Computed values

compound & space group & case & measured & theory & remark & result \\
\hline
baddeleyite (ZrO2) & - & pressurized to 4 GPa & ZrO2 (P21/c): a = 5.148, b = 5.203, c = 5.316 Å (on the paper's own axes); ZrO2 (baddeleyite, P21/c) at ambient pressure: density = 5.89 g/cm³ & PBEsol & - & lattice parameter along the a axis 5.072 Å; b 5.216 Å; c 5.208 Å; ρ 6.013 g/cm³; average nearest-neighbor distance ⟨dNN⟩ 2.071 Å; minimum first-shell coordination distance d_min of O 2.041 Å \\
Sc3Al2N5 & C2/m & -4.5% biaxial strain in the (100) plane & - & PBEsol & - & lattice parameter along the a axis 10.19 Å; b 2.927 Å; c 7.146 Å; ρ 4.535 g/cm³; average nearest-neighbor distance ⟨dNN⟩ 2.065 Å; minimum first-shell coordination distance d_min of Al 2.004 Å \\
SnCdCu2 & P-6m2, #187 & biaxially strained by +2.4% in the (11-20) plane & - & PBE & - & lattice parameter along the a axis 4.236 Å; c 5.123 Å; ρ 7.734 g/cm³; average nearest-neighbor distance ⟨dNN⟩ 2.639 Å; minimum first-shell coordination distance d_min of Sn 2.724 Å; largest Sn–ligand distance in the first coordination shell 2.726 Å \\
AlLiZn & P4mm, #99 & - & - & PBEsol & - & lattice parameter along the a axis 2.751 Å; c 6.597 Å; ρ 3.303 g/cm³; average nearest-neighbor distance ⟨dNN⟩ 2.737 Å \\
Al6Cu2Ru & I4/mmm, #139 & pressurized to 4.5 GPa & - & r²SCAN & - & lattice parameter along the a axis 4.012 Å; c 17.36 Å; ρ 4.636 g/cm³; average nearest-neighbor distance ⟨dNN⟩ 2.465 Å; minimum first-shell coordination distance d_min of Al 2.443 Å; largest Al–ligand distance in the first coordination shell 2.494 Å \\
Al2NiCo & P4/mmm, #123 & - & - & PBE & - & lattice parameter along the a axis 2.893 Å; c 5.689 Å; ρ 5.984 g/cm³; average nearest-neighbor distance ⟨dNN⟩ 2.484 Å \\
ordered Ge0.5Si0.5O2 & F-43m, #216 & - & - & PBE & doubtful & lattice parameter along the a axis 7.724 Å; average nearest-neighbor distance at the 4-coordinate Ge site 1.728 Å \\
Hf3S5Te & - & atomically thin sheet & - & PBE & - & lattice parameter along the a axis 3.703 Å; b 19.22 Å; average nearest-neighbor distance ⟨dNN⟩ 2.580 Å; thickness d from the bottommost to the topmost atom 3.402 Å \\
Ga4PAs3 & Pc & +1% biaxial strain in the (010) plane & - & PBEsol & - & lattice parameter along the a axis 6.929 Å; b 7.884 Å; c 6.928 Å; ρ 4.974 g/cm³; average nearest-neighbor distance ⟨dNN⟩ 2.412 Å; minimum first-shell coordination distance d_min of As 2.439 Å \\
ordered Hf0.5Ti0.5Si & Cmmm, #65 & - & - & PBEsol & - & lattice parameter along the a axis 3.749 Å; b 4.412 Å; c 7.581 Å; ρ 7.482 g/cm³; average nearest-neighbor distance ⟨dNN⟩ 2.632 Å \\
Ni6PtCa3B2 & R-3m, #166 & - & - & PBE & - & lattice parameter along the a axis 5.153 Å; c 21.69 Å \\
Ni3PtGeSi3 & Pm, #6 & biaxially strained by +4.5% in the (010) plane & - & PBEsol & - & lattice parameter along the a axis 5.504 Å; b 3.196 Å; c 5.989 Å; ρ 8.323 g/cm³; average nearest-neighbor distance ⟨dNN⟩ 2.341 Å; minimum first-shell coordination distance d_min of Ge 2.328 Å \\
WNbSi4 & C2/m, #12 & - & - & PBE & - & lattice parameter along the a axis 8.667 Å; b 3.256 Å; c 6.517 Å; ρ 7.577 g/cm³; average nearest-neighbor distance ⟨dNN⟩ 2.652 Å; angle β between the conventional lattice vectors a and c 112.0 ° \\
rhombohedral Sb & - & pressurized to 1 GPa & Sb (A7, R-3m) at ambient pressure: a = 4.308 Å (298 K, hexagonal axes); Sb (hex, R-3m) at ambient pressure: density = 6.697 g/cm³ & PBEsol & - & lattice parameter along the a axis 4.307 Å; c 10.92 Å; ρ 6.913 g/cm³; average nearest-neighbor distance ⟨dNN⟩ 2.924 Å; minimum first-shell coordination distance d_min of Sb 2.924 Å; largest Sb–ligand distance in the first coordination shell 2.924 Å \\
LuBaPI2 & P-6m2 & at 6 GPa & - & r2SCAN+rVV10 & - & lattice parameter along the a axis 4.312 Å; c 11.19 Å; ρ 5.503 g/cm³; average nearest-neighbor distance ⟨dNN⟩ 2.976 Å; average nearest-neighbor distance at the 3-coordinate Lu site 2.489 Å \\
Ni2Co2RuSi10 & R3m, #160 & pressurized to 4.5 GPa & - & PBEsol & - & lattice parameter along the a axis 3.750 Å; c 47.27 Å; ρ 5.339 g/cm³; average nearest-neighbor distance ⟨dNN⟩ 2.282 Å; minimum first-shell coordination distance d_min of Ni 2.286 Å; largest Ni–ligand distance in the first coordination shell 2.371 Å \\
La2SnN2S2 & P-6m2 & at 2 GPa & - & r²SCAN & - & lattice parameter along the a axis 3.679 Å; c 12.01 Å; ρ 5.767 g/cm³; average nearest-neighbor distance ⟨dNN⟩ 2.489 Å; minimum first-shell coordination distance d_min of Sn 2.124 Å; largest Sn–ligand distance in the first coordination shell 2.124 Å \\
TiPt2CoSi4 & Pm & +0.75% uniaxial strain along [010] & - & PBE & - & lattice parameter along the a axis 5.444 Å; b 3.517 Å; c 6.138 Å; ρ 8.609 g/cm³; average nearest-neighbor distance ⟨dNN⟩ 2.406 Å; minimum first-shell coordination distance d_min of Co 2.329 Å \\
HgPb2Se3 & Immm, #71 & - & - & PBE & - & lattice parameter along the a axis 4.293 Å; b 6.184 Å; c 12.75 Å; ρ 8.355 g/cm³; average nearest-neighbor distance ⟨dNN⟩ 2.966 Å \\
Li2AgCrF6 & P21/c & - & - & PBE+U & - & lattice parameter along the a axis 5.445 Å; b 5.317 Å; c 9.877 Å; angle β between the conventional lattice vectors a and c 120.9 ° \\
ordered Ga0.6Al0.4Sb & R3m, #160 & biaxially strained by +4.5% in the (0001) plane & - & PBE & - & lattice parameter along the a axis 4.599 Å; c 52.76 Å; ρ 4.495 g/cm³; average nearest-neighbor distance ⟨dNN⟩ 2.703 Å; minimum first-shell coordination distance d_min of Al 2.700 Å; largest Al–ligand distance in the first coordination shell 2.778 Å \\
Al7Cu3Co2Ru2 & P4mm, #99 & pressurized to 9 GPa & - & PBE & - & lattice parameter along the a axis 2.919 Å; c 20.20 Å; ρ 6.749 g/cm³; average nearest-neighbor distance ⟨dNN⟩ 2.497 Å; minimum first-shell coordination distance d_min of Al 2.428 Å; largest Al–ligand distance in the first coordination shell 2.971 Å \\
Hg2PI & R3m, #160 & - & - & PBE+D3(BJ) & - & lattice parameter along the a axis 4.375 Å; c 23.00 Å; ρ 7.305 g/cm³; average nearest-neighbor distance ⟨dNN⟩ 2.614 Å \\
PtRh5B6 & R32, #155 & - & - & PBEsol & - & lattice parameter along the a axis 5.926 Å; c 11.96 Å; ρ 10.61 g/cm³; average nearest-neighbor distance ⟨dNN⟩ 2.082 Å; minimum first-shell coordination distance d_min of Rh 2.182 Å; largest Rh–ligand distance in the first coordination shell 2.219 Å \\
AlSc2N3 & P-3m1, #164 & - & - & PBEsol & - & lattice parameter along the a axis 3.078 Å; c 14.97 Å; ρ 4.296 g/cm³; average nearest-neighbor distance ⟨dNN⟩ 2.155 Å; minimum first-shell coordination distance d_min of N 2.103 Å; largest N–ligand distance in the first coordination shell 2.208 Å \\
Sn3TiHfS5Se5 & P3m1, #156 & - & - & PBE+D3(BJ) & - & lattice parameter along the a axis 3.683 Å; c 29.37 Å; ρ 5.476 g/cm³; average nearest-neighbor distance ⟨dNN⟩ 2.600 Å; minimum first-shell coordination distance d_min of Se 2.675 Å; largest Se–ligand distance in the first coordination shell 2.689 Å \\
Ag3Li & P6_3/mmc, #194 & biaxially strained by +1% in the (0001) plane & - & PBEsol & - & lattice parameter along the a axis 5.689 Å; c 4.629 Å; ρ 8.461 g/cm³; average nearest-neighbor distance ⟨dNN⟩ 2.825 Å; minimum first-shell coordination distance d_min of Li 2.831 Å; largest Li–ligand distance in the first coordination shell 2.845 Å \\
Hf2ZrTi3H6 & Pm & -1.2% uniaxial strain along [001] & - & PBE & - & lattice parameter along the a axis 5.687 Å; b 3.130 Å; c 7.673 Å; ρ 7.292 g/cm³; average nearest-neighbor distance ⟨dNN⟩ 1.914 Å; minimum first-shell coordination distance d_min of H 1.858 Å \\
Pt2HfSe6 & P-3m1, #164 & -0.5% uniaxial deformation along [1-100] & - & PBE+D3(BJ) & - & lattice parameter along the a axis 3.723 Å; c 16.06 Å; ρ 8.951 g/cm³; average nearest-neighbor distance ⟨dNN⟩ 2.565 Å; minimum first-shell coordination distance d_min of Hf 2.671 Å; largest Hf–ligand distance in the first coordination shell 2.675 Å \\
NbTiBa2O6 & P4/mmm, #123 & - & - & PBEsol & - & lattice parameter along the a axis 4.027 Å; c 8.041 Å; ρ 6.513 g/cm³; average nearest-neighbor distance ⟨dNN⟩ 2.166 Å; minimum first-shell coordination distance d_min of Ti 2.005 Å; largest Ti–ligand distance in the first coordination shell 2.014 Å \\
NiPt2RuGe4 & Pm, #6 & -4.5% uniaxial deformation along [010] & - & PBEsol & - & lattice parameter along the a axis 5.628 Å; b 3.416 Å; c 6.255 Å; ρ 11.61 g/cm³; average nearest-neighbor distance ⟨dNN⟩ 2.441 Å; minimum first-shell coordination distance d_min of Ru 2.478 Å \\
WGeSiO6 & P2, #3 & biaxially strained by +1% in the (001) plane & - & PBE & - & lattice parameter along the a axis 4.734 Å; b 6.518 Å; c 5.322 Å; ρ 4.214 g/cm³; average nearest-neighbor distance ⟨dNN⟩ 1.708 Å; minimum first-shell coordination distance d_min of Si 1.638 Å \\